Benchmark for Ce2NiGa12 (P4/nbm)

Volume
- calculated, r²SCAN: 18.57 Å³/atom
- measured: 18.83 Å³/atom (298 K, diffraction)